Ba2RuPbO6 in P4/mmm by PBE => atomic volume 15 Å³ per atom
NbMoO5 in Amm2, constrained to the VMoO5 lattice by PBEsol => magnetic moment per atom 0.1 μB per atom
zincblende ZnS in F-43m by BLYP => bulk elastic modulus 61 GPa; vs measured: bulk modulus = 77 GPa (zincblende, low-temperature limit)
Ba2ZrTiO6 in P4/mmm, uniaxial strain ∥ [110]: +2% by B3LYP => calculated minimum direct band gap 3.647 eV
SnZn4S3Se2 in R3m by PBEsol => atomic volume 23 Å³ per atom
RuIr in P4/mmm by PBE => lattice parameter a 2.712 Å, lattice constant c 3.844 Å, mass density 17.22 g cm⁻³, average nearest-neighbor distance ⟨d_NN⟩ 2.712 Å
ScB3N4 in Pmm2 by WC => N(E) within ~0.2 eV of E_F 0.102 states/eV per atom
Sr4GeBr4 in P-43m by LDA => formation enthalpy -1.6 eV atom⁻¹
Al5BN6 in P3m1, at 10 GPa by PBE => calculated band gap E_g 4.6 eV
InGaN2 in Pna2_1 by LDA (remark: doubtful: it includes the strain energy of another functional's geometry) => formation enthalpy -0.4 eV atom⁻¹
rocksalt SnSe in Fm-3m by LDA => atomic volume 26 Å³ per atom; vs measured: volume = 27.27 Å³/atom (diffraction)
Zr5Ge3 in P6_3/mcm, uniaxial strain ∥ [0001]: +3% by PBE => N(E) within ~0.4 eV of E_F 0.567 states/eV per atom, σ_uniaxial (tensile > 0) 5.893 GPa
HfZrC2 in R-3m, uniaxial strain ∥ [1-100]: -2.4% by PBE => lattice constant c 16.30 Å, mass density 9.658 g cm⁻³, average nearest-neighbor distance ⟨d_NN⟩ 2.305 Å, minimum first-shell distance around Zr 2.322 Å, longest Zr bond length in the first coordination shell 2.350 Å, average transverse strain 0.525 %
PbMgSeTe in R3m by PBE => Debye temperature from elastic constants 207.3 K
TiNb5W2C4 in Pm by PBEsol => N(E) within ~0.4 eV of E_F 0.431 states/eV per atom
K3TaNb2O9 in Amm2, biaxially strained by +3% in the (100) plane by r²SCAN => longest K bond length in the first coordination shell 3.142 Å, lattice strain Δd/d_0 of the (100) planes -1.487 %